Experimentally, unstrained MnFeB2 (alloy, Pnma) has a saturation moment per atom of 0.6816 μB (magnetometry). Within PBEsol, MnFeB2 (Amm2) (+3% biaxial strain in the (001) plane) is found to have a net magnetic moment of 0.77 μB/atom.